V3O2(PO4) (space group P-1, #2) by r²SCAN+rVV10 → volume 10 Å³ per atom
TaCCl (space group Pmmn, #59), non-spin-polarized by r²SCAN+rVV10 → volume 18 Å³ per atom
BaCaHgAs2 (space group C2/m) by r²SCAN+rVV10 → volume 32 Å³ per atom
K2CuTaSe4 (potassium copper tantalum selenide) (space group Fddd, #70) by r²SCAN+rVV10 → volume 28 Å³ per atom [lab value: volume 28.92 Å³/atom (293 K, diffraction)]
NaHg2O2I (space group Cccm, #66) by r²SCAN+rVV10 → volume 21 Å³ per atom [lab value: NaHg2O2I (P6222): volume 21.50 Å³/atom (diffraction)]
TlAgHgTe2 (thallium silver mercury telluride) (space group I-4m2, #119) by r²SCAN+rVV10 → volume 29 Å³ per atom
SrAu2SnS4 (strontium gold tin sulfide) (space group I222, #23) by vdW-DF-cx → volume 24 Å³ per atom
Sr2BiSb2 (space group I4/mmm) by r²SCAN → volume 35 Å³ per atom
Mg3Cr3V2S8 (space group C2) by r²SCAN → volume 17 Å³ per atom
NaMn4P3 (space group P4/mmm) by r²SCAN → volume 19 Å³ per atom
TlCuPSe3 (space group P2_1/c, #14) by r²SCAN → volume 26 Å³ per atom [lab value: volume 24.70 Å³/atom (175 K, diffraction)]
W3O4Cl8 (space group P1) by r²SCAN → volume 23 Å³ per atom
barium dihydroxide (space group P6_3mc, #186) by r²SCAN+rVV10 → volume 13 Å³ per atom [lab value: Ba(OH)2 (P21/c): volume 12.65 Å³/atom (10 K, diffraction)]
Al2V3Mo7O18 (space group P1) by r²SCAN+U → volume 11 Å³ per atom
NaCoF4 (sodium cobalt fluoride) (space group Fdd2, #43) by r²SCAN+U → volume 12 Å³ per atom
CuBF5 (space group P21) by r²SCAN → volume 14 Å³ per atom